DFT results

HfCuSn (P63mc) | r²SCAN+SOC | D(E) averaged from about 0.2 eV below to about 0.2 eV above E_F 0.351 states/eV per atom
Zr3TaC (Pm-3m), same cell size and shape as Ti3TaC | HSE06 | D(E) averaged from about 0.2 eV below to about 0.2 eV above E_F 0.540 states/eV per atom
nickel disulfide (P-3m1) | r²SCAN+D3(BJ) | D(E) averaged from about 0.2 eV below to about 0.2 eV above E_F 0.394 states/eV per atom | average v_F 3.978 10⁵ m/s
MgTi2Ir3 (P4/mmm) | vdW-DF3-opt2 | D(E) averaged from about 0.2 eV below to about 0.2 eV above E_F 0.596 states/eV per atom
La2Ag2SiSn (P3m1) | HSE06 | D(E) averaged from about 0.2 eV below to about 0.2 eV above E_F 0.161 states/eV per atom
Fe2AlB2 MAB phase | rMS-RPBEl | D(E) averaged from about 0.2 eV below to about 0.2 eV above E_F 0.220 states/eV per atom | spin polarization near the Fermi level 17.97 % | largest local magnetic moment (spin contribution) 1.495 Bohr magnetons; vs experiment: ordered moment 1.4 μB (orthorhombic AlFe2B2 type, for Fe, neutron powder diffraction)
Y3Sc3RhSi2 (P-62m) | vdW-DF3-opt2 | D(E) averaged from about 0.2 eV below to about 0.2 eV above E_F 1.158 states/eV per atom
Ti4Zn (I4/mmm), (100) plane strained biaxially by +1.2% | r²SCAN+D3(BJ)-ATM | D(E) averaged from about 0.2 eV below to about 0.2 eV above E_F 1.197 states/eV per atom | strain energy 2.726 meV/atom | average in-plane stress (σ_xx + σ_yy)/2 (tensile > 0) 2.368 GPa